Relaxed structures from a DFT study of Rh on In's site in InN (P63mc)

They can include metastable forms and reference structures, such as a clean host or a free molecule. Learned potentials proposed many of the starting structures, and made any amorphous part.

A periodic cell (In35N36Rh), relaxed in r2SCAN with forces of up to 0.28 eV/Å left:
72
Lattice="10.6423 0 0 5.3212 9.2165 0 0 0 11.4437" pbc="T T T"
In 8.851 5.127 0.008
In 12.435 5.119 0.011
In 10.651 8.191 0
N 10.632 2.103 1.947
N 3.545 2.055 2.149
N 7.095 2.06 2.15
N 7.086 8.195 2.148
N 5.316 5.115 2.161
N 8.85 5.141 2.163
N 12.423 5.14 2.165
N 10.645 8.202 2.166
N 14.198 8.203 2.154
In 1.769 1.028 2.798
In 8.866 1.036 2.813
In 10.633 4.139 2.824
In 5.322 1.032 2.852
In 3.542 4.1 2.863
In 7.092 4.103 2.865
In 5.32 7.16 2.855
In 8.867 7.185 2.858
In 12.419 7.185 2.862
N 1.765 1.035 4.967
N 5.329 1.037 5.023
N 8.89 1.036 4.982
N 3.545 4.099 5.032
N 7.105 4.099 5.035
N 10.648 4.099 4.989
N 5.324 7.168 5.021
N 8.874 7.177 5.025
N 12.427 7.176 5.031
In 3.545 2.049 5.704
In 7.114 2.05 5.711
In 10.653 2.064 5.698
In 5.326 5.121 5.711
In 8.882 5.126 5.712
In 12.414 5.125 5.716
In 7.096 8.202 5.696
In 10.651 8.202 5.709
In 14.203 8.207 5.707
N 3.543 2.031 7.887
N 7.122 2.033 7.898
N 10.661 2.046 7.859
N 5.318 5.104 7.88
N 8.888 5.107 7.896
N 12.4 5.111 7.904
N 7.095 8.181 7.873
N 10.648 8.191 7.878
N 14.198 8.199 7.891
In 1.768 1.002 8.559
In 5.329 1.015 8.563
In 8.907 1.026 8.565
In 3.543 4.086 8.566
In 7.097 4.093 8.565
In 10.641 4.066 8.595
In 5.324 7.148 8.564
In 8.876 7.166 8.562
In 12.417 7.169 8.564
N 5.341 1.029 10.743
N 3.536 4.081 10.737
N 7.104 4.094 10.733
N 5.33 7.142 10.732
N 8.888 7.17 10.731
N 12.43 7.175 10.742
N 1.639 1.052 10.778
N 9.065 1.102 10.805
N 10.628 3.936 10.849
In 3.546 2.046 11.433
In 7.124 2.068 11.437
Rh 10.676 2.05 11.413
In 5.32 5.098 11.438
In 7.093 8.157 11.431
In 14.231 8.174 11.441

A periodic cell (In35N36Rh, atomic moments summing to 1.7 μB), relaxed in r2SCAN with forces of up to 0.17 eV/Å left:
72
Lattice="10.6423 0 0 5.3212 9.2165 0 0 0 11.4437" pbc="T T T"
In 3.535 2.05 0.001
In 7.092 8.179 0.006
N 10.693 2.038 2.047
N 7.117 2.048 2.15
N 3.568 2.04 2.162
N 5.318 5.113 2.162
N 8.872 5.114 2.154
N 12.42 5.12 2.154
N 7.107 8.169 2.167
N 10.654 8.19 2.163
N 14.202 8.197 2.153
In 1.788 1.009 2.83
In 8.908 1.036 2.82
In 10.647 4.076 2.818
In 12.429 7.167 2.849
In 5.343 1.022 2.852
In 3.544 4.088 2.857
In 7.098 4.095 2.853
In 5.326 7.162 2.858
In 8.884 7.158 2.856
N 1.794 1.017 5.003
N 5.336 1.027 5.024
N 8.886 1.029 4.996
N 3.551 4.094 5.028
N 7.1 4.1 5.021
N 10.652 4.097 4.994
N 5.33 7.169 5.027
N 8.883 7.17 5.025
N 12.431 7.17 5.021
In 3.557 2.045 5.716
In 7.114 2.052 5.704
In 10.666 2.051 5.68
In 5.325 5.121 5.714
In 8.88 5.119 5.702
In 12.418 5.121 5.71
In 7.107 8.194 5.714
In 10.656 8.195 5.714
In 14.202 8.203 5.708
N 10.653 2.053 7.841
N 3.537 2.038 7.898
N 7.099 2.049 7.882
N 5.308 5.119 7.885
N 8.863 5.12 7.875
N 12.4 5.119 7.89
N 7.092 8.197 7.891
N 10.645 8.194 7.886
N 14.189 8.204 7.888
In 8.892 1.045 8.546
In 1.75 1.027 8.588
In 5.323 1.025 8.571
In 3.533 4.092 8.572
In 7.088 4.101 8.567
In 10.626 4.082 8.569
In 5.319 7.167 8.573
In 8.868 7.168 8.571
In 12.417 7.17 8.574
N 8.998 1.116 10.739
N 3.525 4.089 10.743
N 7.079 4.113 10.737
N 5.322 7.167 10.743
N 8.878 7.178 10.741
N 1.675 1.039 10.797
N 5.336 1.039 10.751
N 10.592 4.008 10.756
N 12.434 7.177 10.752
Rh 10.66 2.05 11.39
In 7.126 2.078 11.431
In 5.3 5.12 11.436
In 8.855 5.123 11.434
In 12.39 5.104 11.434
In 10.649 8.198 11.44
In 14.221 8.223 11.434

A periodic cell (In35N36Rh, charge +2), relaxed in r2SCAN:
72
Lattice="10.6423 0 0 5.3212 9.2165 0 0 0 11.4437" pbc="T T T"
In 3.564 2.089 0
N 10.643 2.046 1.908
N 3.553 2.053 2.148
N 7.087 2.056 2.146
N 8.859 5.122 2.145
N 12.425 5.119 2.145
N 7.094 8.183 2.146
N 14.192 8.183 2.147
N 5.321 5.121 2.154
N 10.643 8.191 2.156
In 1.795 1.01 2.798
In 8.842 1.01 2.803
In 10.639 4.121 2.802
In 5.321 1.018 2.855
In 3.553 4.099 2.861
In 7.088 4.1 2.861
In 5.321 7.162 2.859
In 8.873 7.17 2.855
In 12.41 7.168 2.854
N 1.766 1.032 4.961
N 5.325 1.03 5.022
N 8.881 1.031 4.964
N 3.549 4.097 5.026
N 7.103 4.098 5.027
N 10.646 4.086 4.965
N 5.327 7.175 5.024
N 8.869 7.17 5.022
N 12.423 7.17 5.021
In 3.543 2.047 5.696
In 7.107 2.048 5.698
In 10.646 2.049 5.677
In 5.326 5.124 5.703
In 8.881 5.119 5.7
In 12.413 5.118 5.698
In 7.098 8.205 5.699
In 10.646 8.196 5.703
In 14.195 8.202 5.697
N 10.636 2.041 7.84
N 3.53 2.036 7.885
N 7.103 2.035 7.888
N 5.318 5.115 7.871
N 8.879 5.108 7.891
N 12.398 5.109 7.886
N 7.091 8.204 7.889
N 10.639 8.188 7.872
N 14.186 8.201 7.885
In 1.748 1.035 8.543
In 5.316 1.015 8.546
In 8.884 1.03 8.539
In 3.547 4.095 8.547
In 7.087 4.093 8.549
In 10.64 4.065 8.54
In 5.317 7.159 8.547
In 8.869 7.167 8.549
In 12.406 7.167 8.546
N 5.321 1.027 10.73
N 3.557 4.1 10.717
N 7.096 4.1 10.718
N 5.324 7.168 10.718
N 8.875 7.173 10.727
N 12.418 7.166 10.73
N 1.606 1.133 10.808
N 9.031 1.119 10.805
N 10.649 3.9 10.801
Rh 10.634 2.047 11.396
In 7.08 2.088 11.442
In 5.327 5.124 11.432
In 8.833 5.122 11.441
In 12.46 5.115 11.442
In 7.076 8.161 11.441
In 10.644 8.195 11.439
In 14.213 8.159 11.442

A periodic cell (In35N36Rh, charge +4), relaxed in r2SCAN with forces of up to 0.57 eV/Å left:
72
Lattice="10.6423 0 0 5.3212 9.2165 0 0 0 11.4437" pbc="T T T"
In 5.317 5.074 0.028
In 12.467 5.139 0.012
In 8.791 5.214 0.015
In 14.269 8.031 0.028
In 7.017 8.104 0.032
In 10.662 8.189 0.039
In 3.786 2.174 0.099
In 6.987 2.196 0.1
Rh 10.462 2.301 0.142
N 10.636 2.097 1.999
N 14.205 8.211 2.148
N 3.557 2.049 2.178
N 7.084 2.065 2.194
N 5.305 5.103 2.184
N 12.425 5.143 2.151
N 8.827 5.168 2.156
N 7.067 8.209 2.16
N 10.641 8.202 2.189
In 1.793 1.02 2.836
In 5.321 1.002 2.929
In 8.824 1.011 2.865
In 3.526 4.115 2.913
In 7.09 4.133 2.919
In 10.618 4.255 2.869
In 5.318 7.156 2.886
In 8.854 7.21 2.885
In 12.416 7.191 2.877
N 1.766 1.043 4.982
N 8.878 1.035 5.002
N 10.634 4.148 4.993
N 5.324 7.165 5.034
N 8.863 7.198 5.042
N 12.424 7.185 5.033
N 5.326 1.047 5.076
N 3.534 4.092 5.063
N 7.108 4.104 5.068
In 10.646 2.099 5.622
In 3.533 2.048 5.736
In 7.11 2.061 5.732
In 5.317 5.119 5.715
In 12.416 5.147 5.729
In 8.864 5.16 5.738
In 7.083 8.21 5.702
In 10.646 8.199 5.723
In 14.201 8.193 5.703
N 10.629 2.138 7.771
N 3.517 2.021 7.946
N 7.128 2.033 7.939
N 5.314 5.087 7.875
N 12.408 5.134 7.917
N 8.863 5.154 7.928
N 7.066 8.211 7.89
N 10.644 8.198 7.89
N 14.204 8.188 7.89
In 8.944 1.028 8.408
In 1.683 1.053 8.448
In 3.542 4.093 8.543
In 7.092 4.103 8.546
In 10.632 4.126 8.519
In 5.322 7.125 8.543
In 5.33 1.014 8.553
In 8.858 7.217 8.56
In 12.413 7.193 8.56
N 9.966 0.747 10.556
N 0.733 0.779 10.556
N 5.388 1.01 10.741
N 3.528 4.068 10.719
N 7.112 4.105 10.717
N 5.336 7.034 10.709
N 12.435 7.188 10.742
N 8.857 7.253 10.741
N 10.61 4.03 10.855

A periodic cell (In35N36Rh, charge +1, atomic moments summing to 0.8 μB), relaxed in r2SCAN with forces of up to 0.35 eV/Å left:
72
Lattice="10.6423 0 0 5.3212 9.2165 0 0 0 11.4437" pbc="T T T"
In 8.843 5.129 0.009
In 12.445 5.119 0.009
In 10.652 8.194 0.002
In 14.229 8.17 0
N 10.639 2.088 1.938
N 3.55 2.054 2.151
N 7.095 2.059 2.151
N 5.318 5.117 2.163
N 8.853 5.137 2.162
N 12.426 5.134 2.161
N 7.091 8.189 2.153
N 10.646 8.198 2.167
N 14.198 8.196 2.154
In 1.778 1.023 2.798
In 8.862 1.029 2.81
In 10.637 4.135 2.817
In 5.324 1.029 2.855
In 3.546 4.098 2.865
In 7.091 4.103 2.867
In 5.322 7.162 2.859
In 8.871 7.181 2.862
In 12.42 7.18 2.862
N 1.767 1.034 4.967
N 5.33 1.035 5.025
N 8.89 1.036 4.978
N 3.549 4.098 5.033
N 7.106 4.099 5.035
N 10.649 4.096 4.983
N 5.328 7.171 5.026
N 8.875 7.175 5.03
N 12.429 7.174 5.031
In 3.545 2.047 5.703
In 7.114 2.049 5.708
In 10.653 2.06 5.695
In 5.328 5.122 5.711
In 8.884 5.123 5.712
In 12.416 5.123 5.712
In 7.099 8.204 5.702
In 10.652 8.201 5.711
In 14.203 8.207 5.705
N 3.539 2.031 7.889
N 7.116 2.033 7.896
N 10.655 2.046 7.857
N 5.319 5.106 7.879
N 8.886 5.107 7.898
N 12.401 5.109 7.9
N 7.095 8.188 7.883
N 10.647 8.189 7.88
N 14.197 8.198 7.891
In 1.763 1.013 8.56
In 5.327 1.015 8.561
In 8.902 1.027 8.558
In 3.546 4.087 8.563
In 7.095 4.093 8.562
In 10.643 4.067 8.585
In 5.324 7.15 8.562
In 8.877 7.166 8.562
In 12.416 7.168 8.562
N 5.337 1.03 10.743
N 3.544 4.085 10.734
N 7.102 4.097 10.73
N 5.331 7.148 10.731
N 8.887 7.173 10.735
N 12.43 7.173 10.742
N 1.631 1.067 10.791
N 9.05 1.103 10.803
N 10.63 3.943 10.84
In 3.548 2.056 11.439
In 7.114 2.075 11.441
Rh 10.658 2.055 11.408
In 5.323 5.104 11.439
In 7.089 8.159 11.439

A periodic cell (In35N36Rh, charge +3, atomic moments summing to 0.8 μB), relaxed in r2SCAN:
72
Lattice="10.6423 0 0 5.3212 9.2165 0 0 0 11.4437" pbc="T T T"
In 3.579 2.095 0.004
In 12.471 5.123 0.002
N 10.64 2.045 1.882
N 3.549 2.054 2.149
N 7.087 2.056 2.144
N 8.857 5.124 2.139
N 12.422 5.115 2.147
N 7.096 8.184 2.139
N 14.193 8.184 2.142
N 5.318 5.121 2.155
N 10.646 8.192 2.157
In 1.805 0.997 2.808
In 8.818 0.996 2.822
In 10.632 4.137 2.811
In 5.315 1.015 2.859
In 3.553 4.099 2.866
In 7.085 4.104 2.864
In 5.323 7.161 2.86
In 8.876 7.172 2.856
In 12.408 7.166 2.858
N 1.766 1.031 4.963
N 5.325 1.031 5.022
N 8.88 1.031 4.97
N 3.548 4.097 5.029
N 7.102 4.099 5.028
N 10.643 4.088 4.966
N 5.328 7.176 5.023
N 8.871 7.172 5.019
N 12.425 7.169 5.021
In 3.543 2.051 5.699
In 7.105 2.053 5.703
In 10.647 2.052 5.677
In 5.324 5.126 5.701
In 8.878 5.12 5.7
In 12.414 5.119 5.699
In 7.099 8.202 5.698
In 10.65 8.196 5.702
In 14.198 8.198 5.701
N 10.633 2.039 7.841
N 3.529 2.033 7.89
N 7.104 2.037 7.894
N 5.316 5.114 7.868
N 8.877 5.11 7.89
N 12.397 5.107 7.888
N 7.093 8.201 7.888
N 10.642 8.188 7.868
N 14.186 8.2 7.891
In 1.745 1.029 8.526
In 5.316 1.011 8.546
In 8.882 1.027 8.528
In 3.547 4.094 8.543
In 7.083 4.097 8.544
In 10.636 4.064 8.524
In 5.318 7.155 8.544
In 8.873 7.169 8.542
In 12.405 7.166 8.546
N 5.324 1.025 10.73
N 3.555 4.099 10.713
N 7.097 4.103 10.713
N 5.33 7.169 10.714
N 8.883 7.175 10.721
N 12.42 7.167 10.729
N 9.044 1.128 10.831
N 1.589 1.159 10.809
N 10.663 3.874 10.797
Rh 10.635 2.048 11.403
In 7.071 2.097 11.44
In 5.328 5.125 11.435
In 8.822 5.131 11.44
In 7.083 8.145 11.44
In 14.217 8.146 11.44
In 10.649 8.195 11.442

A periodic cell (In69N70Rh, charge +3, atomic moments summing to 0.8 μB), relaxed in r2SCAN with forces of up to 0.10 eV/Å left:
140
Lattice="10.6423 6.1444 -5.7219 3.5474 12.2887 5.7219 12.4161 -3.0722 5.7219" pbc="T T T"
N 10.641 8.194 -3.814
N 8.877 5.12 -3.574
N 12.414 5.117 -3.575
In 7.09 4.094 -2.88
In 10.644 4.085 -2.866
In 8.842 7.156 -2.905
In 12.435 7.156 -2.912
N 12.399 7.176 -0.756
N 10.642 10.221 -0.753
N 7.097 4.097 -0.714
N 10.648 4.09 -0.703
N 14.203 4.097 -0.706
N 17.78 4.098 -0.709
N 8.883 7.176 -0.749
N 15.961 7.167 -0.715
N 14.193 10.242 -0.709
N 12.415 13.311 -0.714
N 1.588 1.132 -0.643
In 7.081 2.048 -0.026
In 10.638 2.041 -0.016
In 14.187 2.046 -0.016
In 3.551 2.08 -0.004
In 5.332 5.125 -0.019
In 8.874 5.121 -0.028
In 12.421 5.126 -0.029
In 15.979 5.123 -0.018
In 19.51 5.157 -0.003
In 7.099 8.195 -0.027
In 10.643 8.192 -0.008
In 14.184 8.191 -0.03
In 17.724 8.2 -0.017
In 8.874 11.266 -0.029
In 12.413 11.261 -0.029
In 15.97 11.267 -0.017
In 14.19 14.321 -0.018
N 7.089 2.049 2.142
N 17.739 2.048 2.149
N 3.545 2.053 2.145
N 1.775 5.114 2.145
N 5.319 5.119 2.146
N 8.872 5.121 2.141
N 12.416 5.128 2.139
N 19.511 5.128 2.149
N 7.098 8.192 2.144
N 14.183 8.187 2.138
N 17.732 8.189 2.149
N 21.277 8.194 2.146
N 8.874 11.262 2.141
N 12.408 11.262 2.139
N 19.514 11.263 2.147
N 17.737 14.34 2.147
N 5.326 -1.026 2.154
N 10.65 2.041 2.17
N 14.176 2.039 2.17
N 15.963 5.117 2.151
N 10.641 8.191 2.151
N 15.962 11.265 2.154
N 10.639 14.339 2.153
N 14.184 14.338 2.15
In 5.324 1.021 2.842
In 8.859 1.03 2.833
In 12.412 0.997 2.809
In 15.966 1.026 2.832
In 7.095 4.099 2.836
In 10.647 4.101 2.83
In 14.182 4.098 2.832
In 17.728 4.093 2.844
In 5.322 7.168 2.835
In 8.867 7.168 2.844
In 12.415 7.17 2.847
In 15.955 7.169 2.841
In 23.054 7.196 2.813
In 7.099 10.241 2.829
In 10.642 10.239 2.846
In 14.182 10.237 2.828
In 17.737 10.239 2.836
In 21.284 10.253 2.847
In 8.866 13.307 2.831
In 12.413 13.307 2.841
In 15.961 13.316 2.836
In 19.506 13.311 2.843
In 17.746 16.38 2.847
In 3.555 4.101 2.854
In 19.498 7.178 2.858
N 8.865 1.027 5.002
N 15.965 1.023 5.001
N 7.098 4.096 5.004
N 10.662 4.064 5.003
N 14.17 4.06 5.006
N 17.74 4.095 5.008
N 5.323 7.171 5.005
N 8.868 7.165 5.012
N 12.415 7.161 5.019
N 15.956 7.156 5.017
N 19.509 7.173 5.02
N 3.55 10.236 5.001
N 10.638 10.239 5.019
N 14.182 10.234 5.003
N 17.742 10.234 5.009
N 7.078 10.269 5.006
N 21.293 10.251 5.016
N 8.827 13.31 5.007
N 12.404 13.309 5.018
N 15.961 13.318 5.009
N 19.514 13.314 5.02
N 23.082 13.345 5.014
N 10.82 -1.948 5.083
N 12.42 0.816 5.075
Rh 12.413 -1.024 5.683
In 10.608 2.039 5.716
In 14.219 2.035 5.716
In 8.873 5.111 5.699
In 12.416 5.117 5.709
In 15.957 5.106 5.695
In 7.092 8.194 5.699
In 10.64 8.188 5.709
In 14.187 8.192 5.704
In 17.729 8.189 5.705
In 5.298 11.236 5.717
In 8.867 11.262 5.708
In 12.416 11.259 5.704
In 15.962 11.262 5.658
In 19.508 11.261 5.705
In 23.068 11.275 5.704
In 21.289 14.337 5.705
In 24.862 14.316 5.717
N 15.96 11.264 7.834
N 12.418 5.124 7.877
N 15.96 5.113 7.865
N 10.64 8.191 7.879
N 14.191 8.206 7.893
N 17.732 8.202 7.892
N 12.429 11.261 7.893
N 19.495 11.258 7.893
In 17.71 10.25 8.53
In 14.211 10.253 8.53
In 14.188 4.101 8.564
In 12.413 7.173 8.563
In 15.962 7.156 8.552
In 10.646 10.236 8.562

A periodic cell (In69N70Rh, charge +2), relaxed in r2SCAN:
140
Lattice="10.6423 6.1444 -5.7219 3.5474 12.2887 5.7219 12.4161 -3.0722 5.7219" pbc="T T T"
N 10.644 8.192 -3.804
N 8.877 5.12 -3.571
N 12.414 5.117 -3.571
In 7.092 4.095 -2.877
In 10.645 4.085 -2.864
In 8.851 7.16 -2.908
In 12.434 7.158 -2.913
N 12.4 7.177 -0.754
N 10.644 10.221 -0.752
N 7.098 4.098 -0.712
N 10.648 4.092 -0.7
N 14.203 4.097 -0.702
N 17.781 4.099 -0.706
N 8.885 7.177 -0.749
N 15.963 7.166 -0.712
N 14.194 10.242 -0.706
N 12.415 13.311 -0.712
N 1.598 1.123 -0.641
In 7.079 2.05 -0.024
In 10.638 2.043 -0.013
In 14.187 2.047 -0.015
In 3.547 2.08 -0.004
In 5.331 5.126 -0.017
In 8.874 5.125 -0.026
In 12.421 5.127 -0.028
In 15.979 5.123 -0.017
In 19.513 5.154 0
In 7.101 8.195 -0.026
In 10.644 8.193 -0.006
In 14.184 8.191 -0.028
In 17.726 8.2 -0.017
In 8.877 11.266 -0.028
In 12.414 11.261 -0.027
In 15.97 11.268 -0.016
In 14.191 14.322 -0.016
N 7.09 2.049 2.145
N 3.547 2.054 2.147
N 1.778 5.115 2.146
N 5.321 5.12 2.148
N 8.872 5.123 2.144
N 12.416 5.128 2.142
N 7.099 8.194 2.145
N 14.184 8.187 2.142
N 8.875 11.262 2.143
N 12.409 11.263 2.142
N 5.326 -1.025 2.157
N 10.651 2.041 2.173
N 14.178 2.04 2.172
N 17.739 2.049 2.152
N 15.963 5.117 2.154
N 19.513 5.128 2.153
N 10.642 8.192 2.154
N 17.733 8.188 2.152
N 21.279 8.193 2.15
N 15.962 11.265 2.156
N 19.513 11.263 2.151
N 10.64 14.34 2.155
N 14.185 14.338 2.152
N 17.737 14.341 2.15
In 5.326 1.021 2.843
In 8.86 1.029 2.834
In 12.414 0.998 2.814
In 15.968 1.027 2.835
In 7.097 4.099 2.837
In 10.647 4.101 2.833
In 14.183 4.099 2.833
In 17.733 4.095 2.845
In 5.324 7.169 2.837
In 8.868 7.168 2.847
In 12.416 7.17 2.85
In 15.957 7.169 2.843
In 23.057 7.189 2.811
In 7.1 10.242 2.832
In 10.643 10.24 2.849
In 14.184 10.237 2.83
In 17.738 10.239 2.838
In 21.285 10.251 2.849
In 8.867 13.307 2.833
In 12.413 13.307 2.844
In 15.962 13.315 2.838
In 19.507 13.31 2.845
In 17.747 16.38 2.848
In 3.557 4.102 2.855
In 19.5 7.177 2.859
N 8.868 1.025 5.005
N 15.965 1.024 5.004
N 7.099 4.095 5.008
N 10.661 4.065 5.007
N 14.169 4.06 5.008
N 17.74 4.096 5.011
N 5.323 7.171 5.007
N 8.867 7.166 5.016
N 12.415 7.162 5.022
N 15.956 7.157 5.02
N 19.511 7.174 5.022
N 3.549 10.236 5.004
N 10.637 10.241 5.022
N 14.182 10.235 5.007
N 17.742 10.234 5.012
N 7.077 10.27 5.008
N 21.294 10.251 5.019
N 8.827 13.312 5.009
N 12.404 13.31 5.021
N 15.961 13.318 5.013
N 19.515 13.314 5.024
N 23.084 13.346 5.016
N 10.814 -1.951 5.078
N 12.417 0.826 5.074
Rh 12.413 -1.023 5.678
In 10.613 2.038 5.719
In 14.216 2.034 5.717
In 8.872 5.114 5.702
In 12.414 5.118 5.711
In 15.957 5.105 5.697
In 7.091 8.198 5.702
In 10.639 8.19 5.711
In 14.186 8.193 5.706
In 17.73 8.19 5.708
In 5.297 11.242 5.719
In 8.865 11.264 5.71
In 12.415 11.261 5.707
In 15.961 11.263 5.663
In 19.509 11.262 5.707
In 23.068 11.276 5.706
In 21.289 14.339 5.707
In 24.863 14.319 5.721
N 15.962 11.265 7.838
N 12.418 5.124 7.879
N 15.961 5.114 7.867
N 10.64 8.191 7.882
N 14.192 8.206 7.894
N 17.732 8.203 7.895
N 12.43 11.261 7.895
N 19.496 11.259 7.895
In 14.212 10.253 8.537
In 17.712 10.251 8.537
In 14.188 4.1 8.566
In 12.414 7.173 8.564
In 15.962 7.157 8.555
In 10.646 10.236 8.564

A periodic cell (In69N70Rh, charge +1, atomic moments summing to 0.8 μB), relaxed in r2SCAN with forces of up to 0.11 eV/Å left:
140
Lattice="10.6423 6.1444 -5.7219 3.5474 12.2887 5.7219 12.4161 -3.0722 5.7219" pbc="T T T"
N 10.638 8.218 -3.784
N 8.878 5.123 -3.572
N 12.415 5.116 -3.575
In 7.095 4.098 -2.881
In 10.646 4.087 -2.869
In 8.865 7.17 -2.915
In 12.418 7.164 -2.922
N 12.398 7.176 -0.756
N 1.644 1.057 -0.664
N 7.094 4.097 -0.713
N 10.647 4.09 -0.703
N 14.202 4.096 -0.704
N 17.78 4.102 -0.705
N 8.882 7.174 -0.75
N 15.96 7.166 -0.715
N 10.64 10.228 -0.748
N 14.19 10.24 -0.711
N 12.415 13.312 -0.711
In 7.084 2.047 -0.024
In 10.641 2.042 -0.01
In 14.186 2.047 -0.01
In 3.535 2.053 -0.018
In 5.32 5.116 -0.022
In 8.872 5.123 -0.03
In 12.42 5.128 -0.031
In 15.98 5.121 -0.02
In 19.532 5.147 -0.009
In 7.099 8.189 -0.031
In 10.641 8.194 -0.014
In 14.18 8.189 -0.033
In 17.727 8.195 -0.019
In 8.874 11.267 -0.029
In 12.411 11.26 -0.03
In 15.966 11.264 -0.019
In 14.192 14.323 -0.017
N 3.543 2.05 2.141
N 7.091 2.046 2.147
N 5.32 5.116 2.147
N 8.872 5.12 2.141
N 12.416 5.127 2.14
N 19.513 5.127 2.148
N 7.099 8.188 2.14
N 10.642 8.192 2.149
N 14.182 8.189 2.138
N 8.875 11.262 2.142
N 12.411 11.263 2.142
N 5.329 -1.027 2.155
N 10.651 2.039 2.171
N 14.173 2.037 2.174
N 17.736 2.046 2.153
N 1.776 5.122 2.15
N 15.962 5.115 2.152
N 17.73 8.19 2.151
N 21.272 8.204 2.157
N 15.962 11.265 2.153
N 19.51 11.268 2.152
N 10.643 14.339 2.156
N 14.187 14.335 2.153
N 17.737 14.34 2.15
In 5.32 1.021 2.838
In 8.863 1.027 2.84
In 12.41 1 2.848
In 15.963 1.024 2.839
In 3.55 4.097 2.846
In 7.097 4.097 2.836
In 10.646 4.098 2.835
In 14.182 4.096 2.835
In 17.736 4.095 2.84
In 5.324 7.166 2.835
In 8.869 7.166 2.843
In 12.415 7.169 2.847
In 15.954 7.167 2.839
In 23.052 7.191 2.809
In 7.102 10.237 2.83
In 10.645 10.24 2.847
In 14.185 10.237 2.832
In 17.737 10.24 2.839
In 8.869 13.308 2.835
In 12.415 13.308 2.845
In 15.963 13.315 2.839
In 19.508 13.315 2.848
In 17.744 16.383 2.846
In 19.501 7.175 2.852
In 21.284 10.256 2.851
N 8.866 1.028 5.009
N 15.953 1.015 5.008
N 7.097 4.094 5.008
N 10.651 4.083 5.008
N 14.171 4.067 5.009
N 17.738 4.09 5.007
N 5.323 7.167 5.006
N 8.87 7.166 5.012
N 12.417 7.165 5.019
N 15.955 7.157 5.014
N 19.51 7.17 5.017
N 3.554 10.228 5.004
N 7.093 10.249 5.004
N 10.645 10.24 5.019
N 14.188 10.237 5.007
N 17.742 10.235 5.013
N 21.293 10.254 5.022
N 8.841 13.309 5.009
N 12.409 13.309 5.021
N 15.963 13.317 5.012
N 19.515 13.317 5.025
N 23.086 13.346 5.019
N 10.81 -1.962 5.073
N 12.387 0.876 5.098
Rh 12.427 -1.017 5.677
In 14.2 2.033 5.717
In 10.613 2.051 5.721
In 8.868 5.117 5.703
In 12.414 5.119 5.71
In 15.957 5.105 5.695
In 7.094 8.191 5.701
In 10.641 8.189 5.709
In 14.189 8.193 5.707
In 17.73 8.187 5.703
In 5.313 11.237 5.707
In 8.869 11.26 5.706
In 12.42 11.26 5.71
In 15.965 11.265 5.678
In 19.509 11.264 5.71
In 23.07 11.278 5.707
In 21.292 14.341 5.706
In 24.872 14.33 5.715
N 12.417 5.129 7.88
N 15.962 5.114 7.865
N 10.642 8.192 7.881
N 14.196 8.206 7.891
N 17.737 8.193 7.881
N 12.436 11.259 7.895
N 15.973 11.267 7.85
N 19.499 11.257 7.891
In 14.189 4.102 8.566
In 12.419 7.177 8.568
In 15.966 7.157 8.557
In 10.651 10.238 8.566
In 17.722 10.237 8.554
In 14.221 10.252 8.552

A periodic cell (In35N36Rh, charge +3, net moment 1 μB), relaxed in HSE06 with forces of up to 0.24 eV/Å left:
72
Lattice="10.6423 0 0 5.3212 9.2165 0 0 0 11.4437" pbc="T T T"
In 3.581 2.098 0.01
In 12.472 5.126 0.008
In 10.649 8.197 0.001
N 10.644 2.047 1.864
N 3.549 2.054 2.149
N 7.091 2.058 2.141
N 5.318 5.119 2.15
N 8.858 5.123 2.134
N 12.423 5.116 2.147
N 7.094 8.183 2.134
N 14.196 8.184 2.139
N 10.645 8.193 2.158
In 1.817 0.989 2.816
In 8.805 0.986 2.829
In 10.633 4.151 2.817
In 5.317 1.014 2.865
In 3.554 4.1 2.875
In 7.085 4.106 2.869
In 5.323 7.157 2.866
In 8.877 7.172 2.859
In 12.406 7.168 2.863
N 1.767 1.029 4.964
N 5.326 1.031 5.023
N 8.877 1.03 4.971
N 3.547 4.096 5.032
N 7.102 4.098 5.027
N 10.642 4.09 4.967
N 5.327 7.174 5.023
N 8.872 7.172 5.018
N 12.424 7.17 5.022
In 3.546 2.05 5.699
In 7.1 2.055 5.704
In 10.646 2.051 5.663
In 5.324 5.123 5.703
In 8.873 5.124 5.699
In 12.415 5.12 5.699
In 7.099 8.196 5.696
In 10.648 8.197 5.705
In 14.197 8.193 5.7
N 10.633 2.039 7.833
N 3.526 2.034 7.893
N 7.103 2.037 7.897
N 5.316 5.114 7.872
N 8.877 5.111 7.891
N 12.396 5.106 7.892
N 7.093 8.2 7.888
N 10.643 8.189 7.874
N 14.187 8.199 7.893
In 1.743 1.027 8.507
In 5.315 1.013 8.545
In 8.882 1.027 8.509
In 3.546 4.094 8.541
In 7.086 4.098 8.541
In 10.634 4.064 8.506
In 5.32 7.156 8.541
In 8.874 7.169 8.54
In 12.406 7.165 8.545
N 5.323 1.029 10.733
N 3.55 4.098 10.718
N 7.101 4.102 10.716
N 5.329 7.171 10.716
N 8.88 7.175 10.724
N 12.421 7.168 10.732
N 9.062 1.141 10.836
N 1.573 1.178 10.807
N 10.67 3.847 10.795
Rh 10.637 2.046 11.408
In 7.069 2.098 11.443
In 5.327 5.125 11.432
In 8.821 5.133 11.441
In 7.082 8.141 11.44
In 14.218 8.146 11.441
